| Crystal | Symmetry | Case | Functional | Remark | Computed minimum direct energy gap [eV] | experimental value |
|---|---|---|---|---|---|---|
| tetragonal YScN2 | P4/mmm, #123 | -1% [110] uniaxial strain | HSE06 | doubtful: the step to a band edge, which was taken from another method's bands, may not hold here | 0.931 | - |
| tetragonal Mg2ZnO3 | I4/mmm, #139 | +1.5% [001]/[110] shear strain | r2SCAN | - | 4.114 | - |
| tetragonal ordered Cs0.5Rb0.5SnBr3 | P4/mmm, #123 | under biaxial strain of +3% in the (100) plane | HSE06@PBE | - | 1.150 | - |
| monoclinic Nb2O5 | P2/m, #10 | -3% [010] uniaxial strain | r2SCAN | - | 2.915 | unstrained Nb2O5 (orthorhombic, Pbam): band gap = 3.5 eV |
| CsI | Fm-3m | +1.5% biaxial strain in the (001) plane | GW (G0W0@PBE) | - | 5.891 | unstrained CsI (Pm-3m): band gap = 6.2 eV |
| BaSrZr2O6 | P4/mmm | +3.6% biaxial strain in the (001) plane | PBE | - | 3.082 | - |
| trigonal MgZn2Te3 | P3m1, #156 | - | LDA | - | 1.188 | - |
| 1T-HfSe2 | - | - | HSE06 | - | 2.168 | smallest direct gap = 2.02 eV (1T, reflectivity) |
| hexagonal GaS | P-6m2, #187 | - | PBE0 | - | 3.189 | GaS (P63/mmc): smallest direct gap = 2.92 eV (modulated reflectance at room temperature) |
| monoclinic In2Ga3AlP6 | Cm, #8 | - | HSE06@PBE | - | 1.942 | - |
| orthorhombic SrSnS3 | Pnma, #62 | - | PBEsol | - | 1.007 | - |
| 4H-SiC | - | under biaxial strain of +2% in the (11-20) plane | PBE0@PBE | - | 4.873 | unstrained SiC (cubic, F-43m): smallest direct gap = 6.0 eV (300 K) |
| trigonal ordered Sc0.5Ga0.5N | P3m1, #156 | pressure: 5 GPa | revPBE | - | 2.486 | - |
| tetragonal ordered Sc0.5In0.5N | P4/mmm, #123 | - | HSE06 | - | 2.132 | - |
| hexagonal SrIn2P2 | P63/mmc, #194 | - | HSE06@PBE | - | 1.010 | - |
| tetragonal Cd2MgWO6 | I4/m, #87 | - | LDA (VWN) | - | 1.589 | - |
| monoclinic ZrO2 | P21/c | +2% biaxial strain in the (001) plane | PBE | - | 3.540 | unstrained ZrO2 (monoclinic, P21/c): smallest direct gap = 5.3 eV (electron energy loss spectroscopy) |
| Pb2HfZrO6 | I4/m | - | HSE06@PBE | - | 3.316 | - |
| monoclinic In2Al5P2Sb5 | Cm, #8 | in the unit cell of In2Ga5P2Sb5 | PBE+D4 | - | 0.415 | - |
| Ge3N4 | P31c | - | LDA | - | 2.264 | - |
| cubic perovskite PbTiO3 | - | Pmmm initial structure | HSE06 | - | 2.757 | - |
| GaSbSeTe2 | - | sheet | PBE | - | 0.767 | - |
| hexagonal ZnLa2P2Te | P-6m2, #187 | under biaxial strain of -0.75% in the (0001) plane | PBE0@PBE | - | 3.091 | - |
| ordered TlCl0.5I0.5 | - | 2D sheet, +6% equibiaxial in-plane strain | HSE06@PBE | - | 3.329 | - |
| monoclinic Ga6N5P | Cm, #8 | - | HSE06 | - | 0.749 | - |
| hexagonal ordered InGa0.5Al0.5O3 | P-6m2, #187 | - | PBE0@PBE | - | 4.480 | - |
| 2H-CuScO2 | P63/mmc | - | HSE06 | - | 3.826 | CuScO2 (3-layer polytype, R-3m): optical gap = 3.88 eV (powder, UV-vis absorption spectra) |
| tetragonal NaAuF4 | I4/mcm, #140 | under biaxial strain of +2% in the (110) plane | PBE0@PBE | - | 4.918 | - |
| rhombohedral MoSTe | R3m, #160 | - | PBE0 | - | 2.542 | - |
| CaB2SnO6 | R-3 | - | PBE | - | 4.124 | - |
| orthorhombic MgCuP | Pnma, #62 | - | LAK | - | 1.138 | - |
| cubic ordered Sn0.375Si0.625 | P-43m, #215 | +2.4% [111] uniaxial strain | B3LYP | - | 1.641 | - |